Within r²SCAN+rVV10, RhO2 (space group I4/m) is found to have a modulus of rigidity of 33 GPa and a modulus of elasticity of 92 GPa.
Within r2SCAN, the Au-Be compound Au₄Be₃ (space group #146) is found to have a ρ_calc of 13.49 g/cm³, a cohesive energy per atom of 3.65 eV/atom and a DOS at the Fermi level of 0.353 per eV per atom.
the lithium copper silicide Li₂CuSi₂ (space group #141) was studied in r2SCAN, where its average volume per atom equals 14 A^3/atom.
Within HSE06, the strontium lead selenide SrPb₄Se₅ (space group #87) is found to have a theoretical energy band gap of 1.5 eV.
Within Boltzmann equation in PET-MAD, on a structure that the potential relaxed and DFT didn't, GaInAuAgTe₄ (space group #82) (temperature: 300) is found to have a MLIP-BTE average phonon linewidth normalized by frequency at 300 K of 27.10 %.
monoclinic silver antimony sulfide (space group #15) was studied in DD-RSH-CAM with spin-orbit coupling, where its theoretical E_g^dir − E_g (DD-RSH-CAM) equals 0.17 eV.
La2Ti4O11 (space group P21) was studied in HSE06, where its theoretical lowest direct bandgap equals 3.90 eV and its theoretical band gap with SOC equals 3.85 eV.
the magnesium platinum hydride Mg₆Pt₅H₇ (space group #12) was studied in r2SCAN, where its theoretical energy band gap equals 0.0 eV.
titanium dibromide (space group #194) was studied in r²SCAN+D4, where its modulus of rigidity equals 15 GPa and its modulus of elasticity equals 37 GPa.
chalcopyrite silver aluminum selenide was studied in r2SCAN, where its average volume per atom equals 25 A^3/atom. Measurements on it find a volume of 23.83 Å³/atom (diffraction).
Within r²SCAN+rVV10, the (001) surface of WMoTe2S2 (space group Pmn21) is found to have a surface energy γ of 0.2 J/m².
Within r2SCAN, Sc4MgB6 (space group Cmmm) is found to have a theoretical energy band gap of 0.0 eV.